First-principles data

trigonal GaAl2As3(11-20) slab in P3m1, #156, thickness t = 10.1 Å by DFT (r2SCAN) => avg. NN distance rNN 2.437 Å, height difference between the highest and lowest nuclei in the film 8.478 Å, minimum distance between any two atoms 2.415 Å
rhombohedral AgCuAl2(11-20) slab in R3m, #160, thickness t = 8.6 Å by vdW-DF => calculated energy gap 0.00 eV
WMo6C7 in P-6m2, V substituting for Mo (site 1 of 3), 5.56% V by DFT (r2SCAN) => lattice parameter along the a axis 2.911 Å, lattice parameter c 19.72 Å, doped-site bond distance d_avg, averaged over the 6 nearest neighbours 2.174 Å, change in cell volume per atom -0.505 %
tetragonal InGaAl2N4 in P-42m, #111 by PBEsol+D3 => calculated maximum gap around the Fermi energy 1.809 eV, calculated ε(lowest unoccupied) − ε(highest occupied) 1.809 eV
rhombohedral Al2O3(11-20) slab in R-3, #148, thickness t = 9.6 Å by DFT (PBE) => conduction band minimum below the vacuum level 3.56 eV [measured: Al2O3 (amorphous): electron affinity 3 eV]
FeNiB2 in P21/m by DFT (PBEsol) => mean density of states in a window of roughly ±0.2 eV centred on EF 0.400 states/eV per atom
galena (PbS) in Fm-3m, #225, (001)-oriented surface, thickness t = 8.9 Å by vdW-DF-C09 => conduction band minimum below the vacuum level 3.57 eV [measured: PbS (Fm-3m): electron affinity 4.6 eV (300 K)]
Cu, (111)-oriented film, t ≈ 10 Å, outermost Cu atoms replaced with Ni by DFT (PBEsol) => workfunction 5.29 eV
monoclinic Si3GeC2 in C2, #5 by PET-OMat-S (machine-learned potential) => E_mix (ref. SiGe and SiC, both Imm2) 74.24 meV per atom
orthorhombic SnSiO4(010) slab in Cmmm, #65, thickness t = 9.7 Å by DFT (PBEsol) => conduction band minimum below the vacuum level 5.71 eV
trigonal Ga4TeSe3 in P3m1, #156, V_Se (q = 0) (site 2 of 3), 32 atoms per supercell, pure elements as reference by vdW-DF-cx (remark: doubtful: it includes the strain energy of another functional's geometry) => E_form 2.98 eV
monoclinic HfO2 in P21/c, #14, V_Hf (q = 0), in the hafnium-rich limit, using a cell of 24 atoms by PET-OMat-S+D3(BJ) (machine-learned potential) => E_form 16.71 eV
3R-NbSe2 in R3m, #160, two-dimensional (2D) nanosheet, 3L by PBE+D3(BJ) (remark: doubtful: the result may have an error that comes from the set-up or the analysis) => workfunction 5.55 eV [measured: NbSe2 (P63/mmc): work function 5.9 eV]
Ta2NbN3 in R32 by DFT (r2SCAN) => E_mix (ref. TaN and NbN, both P-6m2) -2.851 meV per atom
AlSb(110) slab, thickness t = 10.9 Å by HSE06+D3(BJ) => conduction band minimum below the vacuum level 4.18 eV [measured: electron affinity 3.65 eV (single crystal, (110) face, photoelectric threshold minus gap)]
alpha-LiFeO2-type LiInO2(001) slab, thickness t = 9.3 Å by DFT (PBE) (remark: doubtful: it includes the strain energy of another functional's geometry) => specific surface energy 0.71 J m⁻²
Ga3AlGeO8 in Cm, neutral H interstitial, 26-atom cell, from the pure elements by DFT (LDA) (remark: doubtful: it includes the strain energy of another functional's geometry) => E_form 1.17 eV
trigonal AuAg5 in P-3m1, #164, Pd_Ag (site 2 of 3), substituted fraction x = 1/20 by DFT (PBEsol) => lattice parameter along the a axis 2.868 Å, lattice parameter c 13.99 Å, doped-site bond distance d_avg, averaged over the 12 nearest neighbours 2.853 Å, change in cell volume per atom -0.578 %
monoclinic Ga5AlN6 in Cm, #8, V_Ga (q = 0) (site 4 of 5), 24-site supercell by DFT (PBE) => largest atomic spin magnetic moment 0.517 Bohr magnetons
monoclinic GaB3N3As in Cm, #8, two-dimensional (2D) nanosheet, layer number N = 1 by DFT (r2SCAN) => reciprocal of the direction-averaged inverse hole effective mass 0.246 m0
AlPS4 in I-4 by DFT (r2SCAN) => calculated minimum direct band gap 2.918 eV
orthorhombic Sc4AlN5(010) slab in Immm, #71, thickness t = 4.4 Å by DFT (r2SCAN) => conduction band minimum below the vacuum level 2.43 eV
rhombohedral Na4PBr in R-3m, #166, Te_Br, substituted fraction x = 1/4 by DFT (r2SCAN) (remark: doubtful: the moment doesn't fit the electron count, so bands are partly filled on this k-mesh) => M_tot per cell 0.800 Bohr magnetons, largest atomic spin magnetic moment 0.109 Bohr magnetons
monoclinic ThTe3 in P21/m, #11, two-dimensional (2D) nanosheet, 2L by r²SCAN+D3(BJ) => ionization potential (IP) 5.77 eV
monoclinic CsK4(010) slab in C2/m, #12, thickness t = 7.4 Å by WC => workfunction 0.91 eV
TlGeF3 in P21/m by rev-vdW-DF2 => lattice parameter along the a axis 4.791 Å, cell parameter along the b axis 5.910 Å, lattice parameter c 7.221 Å, density ρ 5.623 g cm⁻³, avg. NN distance rNN 2.070 Å, conventional unit cell angle β 105.2 degrees
trigonal Sc2GaN3 in P-3m1, #164, In_Sc, substituted fraction x = 1/8 by DFT (PBE) => energy of substitution 4.72 eV
Li2ZnSnS4 in I-4, Ga substituting for Sn, 1 in 4 by DFT (PBE) => lattice parameter along the a axis 5.643 Å, lattice parameter c 10.85 Å, doped-site bond distance d_avg, averaged over the 4 nearest neighbours 2.323 Å, change in cell volume per atom -1.540 %
InAlO3 in Cm by DFT (PBE) (remark: doubtful: it includes the strain energy of another functional's geometry) => heat of formation -2.10 eV atom⁻¹
1T-TiSe2, two-dimensional (2D) nanosheet, layer number N = 1 by vdW-DF => workfunction 5.35 eV
orthorhombic CrTaO4 in Cmmm, #65 by PET-OMat-S (machine-learned potential) (remark: without LO-TO splitting) => highest Γ-point phonon frequency 791 cm^-1
orthorhombic Ge2SSe in Pmc21, #26 by GLLB-SC => calculated minimum direct band gap 1.787 eV [measured: Ge2SSe (alloy, Pnma): smallest direct gap 1.38 eV (polarised absorption and photoreflectance)]